Simulation summary

ellisite (Tl3AsS3) (R3m) (at 2 GPa) was studied in HSE06@PBE, where its calculated band gap equals 1.29 eV.

Ca2CdNiO6 (P4/mmm) (on the lattice of Ca2MnNiO6) was studied in DFT (PBEsol), where its calculated band gap equals 0.00 eV.

AlTaO₄ (No. 109) was studied in DFT-LDA, where its calculated band gap equals 2.48 eV.

Within PBE0@PBE, In₂AlGaO₆ (No. 8) (-0.75% biaxial strain parallel to (001)) is found to have a calculated band gap of 4.56 eV.

Hf₂Sn₂SeS₇ (No. 1) (ε_biax = +1.5% in the (001) plane, all other strains zero) was studied in DFT (PBEsol), where its calculated band gap equals 0.23 eV.

Sc₃NiSi₃ (No. 12) was studied in DFT (PBE), where its calculated band gap equals 0.00 eV.

Within DFT (PBE), Pb₂HfTiO₆ (No. 87) (ε_biax = +1.6% in the (001) plane, all other strains zero) is found to have a calculated band gap of 2.16 eV.

MnFe₃ (No. 25) (-1.6% biaxial strain parallel to (010)) was studied in r2SCAN meta-GGA, where its calculated band gap equals 0.00 eV.

Within HSE06@PBE, Pb2SiN2Cl2 (C2/m) is found to have a calculated band gap of 3.01 eV.

Within HSEsol, BaAl2HfO6 (P4/mmm) is found to have a calculated band gap of 3.39 eV.

YTaO₄ (No. 115) was studied in r2SCAN meta-GGA, where its calculated band gap equals 2.82 eV. Experiment gives YTaO4 (phase not stated) an optical gap of 5.0 eV (luminescence excitation spectrum).

Within HSE06 hybrid DFT, MnSe (R-3m) (-2% biaxial strain in the (0001) plane) is found to have a calculated band gap of 2.24 eV. In experiments on unstrained MnSe (NaCl type, Fm-3m), the band gap is 2.5 eV.

Within r2SCAN meta-GGA, corundum-type Ga₂O₃ (under uniaxial strain of -1% in the [0001] direction) is found to have a calculated band gap of 3.50 eV. Experimentally, unstrained Ga2O3 (α, corundum, R-3c) has a band gap of 5.1 eV.

Na2ClI (R-3m) was studied in DFT (PBEsol), where its calculated band gap equals 2.76 eV.

trigonal Se (P3221) (-3.6% biaxial strain in the (10-10) plane, other dimensions held) was studied in HSE06@PBE, where its calculated band gap equals 0.81 eV. As measured, unstrained Se (grey (trigonal), P3121) has a band gap of 1.8 eV.

InSc₂BN₄ (No. 8) was studied in GW (G₀W₀@PBE), where its calculated band gap equals 1.45 eV.

Within HSE06@PBE, ordered Ga₀.₇₅Al₀.₂₅As (No. 8) (-1% biaxial strain parallel to (001)) is found to have a calculated band gap of 1.53 eV. Experiment gives Ga0.75Al0.25As (alloy, F-43m) a band gap of 1.81 eV (film, 300 K, direct, reflectivity).

Nb3Ga2 (P4/mbm) (on the lattice of Zr3Ga2) was studied in PW91, where its calculated band gap equals 0.00 eV.

Within HSE06@PBE, KHF2 (I4/mcm) (+1.5% uniaxial strain along [100], other dimensions held) is found to have a calculated band gap of 9.78 eV.

Within DFT (PBEsol), Na₂SeO₄ (No. 70) is found to have a calculated band gap of 3.32 eV.

Within DFT-LDA, Ca₃ZnO₄ (No. 123) is found to have a calculated band gap of 2.38 eV.

TiSiO₄ (No. 65) was studied in PBE0, where its calculated band gap equals 3.36 eV.

GaAl2N3 (P3m1) (-1% biaxial strain in the (11-20) plane) was studied in HSE06@PBE, where its calculated band gap equals 4.30 eV. In experiments on GaAl2N3 (alloy, P63mc), the band gap is 4.87 eV (film, optical transmittance and reflectance).

CoIr₂RuSi₄ (No. 6) (at p = 6 GPa) was studied in DFT-LDA, where its calculated band gap equals 0.00 eV.

Na₄H₃F (No. 221) (under uniaxial strain of +0.5% in the [110] direction) was studied in rev-vdW-DF2, where its calculated band gap equals 3.97 eV.

Within HSE06@PBE, InP (-2% biaxial strain parallel to (001)) is found to have a calculated band gap of 1.12 eV. Experiment gives unstrained InP (zincblende, F-43m) a band gap of 1.42 eV (0 K).

MnNi₄Co₅ (No. 156) (under uniaxial strain of +3% in the [11̄00] direction, other dimensions fixed) was studied in DFT (PBEsol), where its calculated band gap equals 0.00 eV.

Ge₂Sb₂Te₅ (No. 1) (P1 ordering, 44% unlike pairs) was studied in PBEsol0, where its calculated band gap equals 1.25 eV. In experiments on Ge2Sb2Te5 (hexagonal, P-3m1), the optical gap is 0.5 eV.

Within r2SCAN+rVV10, Mo₄SSe₃Te₄ (No. 6) (under uniaxial strain of -2.4% in the [010] direction) is found to have a calculated band gap of 0.51 eV.

Within DFT (PBE), HfZrCN (No. 31) is found to have a calculated band gap of 0.00 eV.

Within WC, LiNbS₃ (No. 148) (under uniaxial strain of +1.5% in the [11̄00] direction, other dimensions fixed) is found to have a calculated band gap of 0.91 eV.

A nanosheet of BP was studied in HSE06@PBE, where its calculated band gap equals 1.37 eV.